[r²SCAN] CrFe6Al5 (space group Cmmm): incompressibility = 111 GPa
[r²SCAN] C14 Laves phase TiFe2 (space group P63/mmc): incompressibility = 146 GPa; vs experimental value: bulk modulus = 193 GPa (powder, energy-dispersive XRD in diamond anvil cell)
[r²SCAN] LaRhPdP2 (space group P4/nmm): incompressibility = 143 GPa
[r2SCAN+rVV10] VW4Se10 (space group R3m): incompressibility = 50 GPa
[r²SCAN] Ca3Ag7Ga2 (space group R-3m): incompressibility = 67 GPa
[r²SCAN] Li4ScOsO6 (space group C2): incompressibility = 101 GPa
[r2SCAN+U] MgCo2(PO4)2F2 (space group P-1): incompressibility = 96 GPa
[r2SCAN+rVV10] La6As5 (space group C2/m): incompressibility = 58 GPa